- antifluorite K2Te: r²SCAN+D4 bulk elastic modulus 15 GPa
- W3Al (Pm-3n, No. 223), lattice fixed to that of V3Al: PBEsol bulk elastic modulus 435 GPa
- YAlN2 (P-6m2): SevenNet-l3i5+D3(BJ) (machine-learned potential) bulk elastic modulus 151 GPa
- Al (Fm-3m, No. 225), initial structure: R-3m: optB88-vdW bulk elastic modulus 68 GPa [experiment: bulk modulus = 72.2 GPa (fcc, 298 K)]
- Cs2FCl (R-3m, No. 166): PET-MAD-S 1.6 (machine-learned potential) bulk elastic modulus 19 GPa
- PBr3 (P6_3, No. 173): LDA bulk elastic modulus 24 GPa
- ZrVTi2Ge2Si6 (C2, No. 5): PET-OMat-S (machine-learned potential) bulk elastic modulus 134 GPa
- LaSc2S4Cl (P4/mmm, No. 123): PBE bulk elastic modulus 57 GPa
- C15 NaPt2 (Fd-3m, No. 227): r2SCAN bulk elastic modulus 139 GPa
- zinc-blende AlP (F-43m): GFN1-xTB (tight binding) bulk elastic modulus 71 GPa [experiment: bulk modulus = 95 GPa]
- Sr2CaHf3O9 (P4/mmm, No. 123): SevenNet-l3i5 (machine-learned potential) bulk elastic modulus 166 GPa
- ZrO2 (P4_2/nmc, No. 137): r2SCAN bulk elastic modulus 188 GPa [experiment: ZrO2 (phase not stated): bulk modulus = 212 GPa]
- Li3Ge (Fm-3m), on the lattice of Li3Pb: PBE bulk elastic modulus 12 GPa
- ordered Ga0.8Al0.2As (R3m, No. 160): GFN1-xTB (tight binding) bulk elastic modulus 57 GPa
- GaPO4 (I-4, No. 82), lattice fixed to that of AlPO4: PBE bulk elastic modulus 24 GPa
- Ge3C (P-4m2, No. 115): GFN1-xTB (tight binding) bulk elastic modulus 96 GPa
- wurtzite GaN (P6_3mc, No. 186): GFN1-xTB (tight binding) bulk elastic modulus 98 GPa [experiment: bulk modulus = 210 GPa (wurtzite, 300 K, adiabatic, from the measured elastic constants)]
- InSbSe2Te (R3m, No. 160): LDA bulk elastic modulus 43 GPa
- Sr2TiPbO6 (P4/mmm): PBE bulk elastic modulus 133 GPa
- Mg2GeSiO6 (R3): MACE-MPA-0 (machine-learned potential) bulk elastic modulus 176 GPa
- TaP (P-6m2, No. 187): PET-OMat-S (machine-learned potential) bulk elastic modulus 197 GPa [experiment: TaP (I41md): bulk modulus = 225 GPa (synchrotron XRD in a diamond anvil cell)]
- CuPTe2 (P-4m2, No. 115): SevenNet-0 (machine-learned potential) bulk elastic modulus 39 GPa
- ScInO3 (Pm-3m, No. 221): r2SCAN bulk elastic modulus 144 GPa
- LiAg2Al (Fm-3m, No. 225), lattice fixed to that of LiAg2In: PBEsol bulk elastic modulus 43 GPa
- rock-salt MgO: PBE bulk elastic modulus 152 GPa [experiment: bulk modulus = 162.8 GPa (rock salt, single crystal, 300 K, Brillouin light scattering with XRD)]
- Hg5S3SeTe (Imm2, No. 44): Stillinger-Weber (force field) bulk elastic modulus 57 GPa
- ordered Cd0.5Mg0.5Cl2 (C2/m, No. 12): r²SCAN+D3(BJ) bulk elastic modulus 23 GPa
- SnC7 (P-43m, No. 215): r2SCAN bulk elastic modulus 277 GPa
- MgZnSn2O6 (R3): PBEsol bulk elastic modulus 156 GPa
- K2S3 (Pnma, No. 62): PET-OMAD-S (machine-learned potential) bulk elastic modulus 18 GPa
- Ga3AlAs2Bi2 (Cm, No. 8): SevenNet-0 (machine-learned potential) bulk elastic modulus 42 GPa
- ZrTi2Ta2N5 (R3m, No. 160): PET-MAD-S 1.6 (machine-learned potential) bulk elastic modulus 239 GPa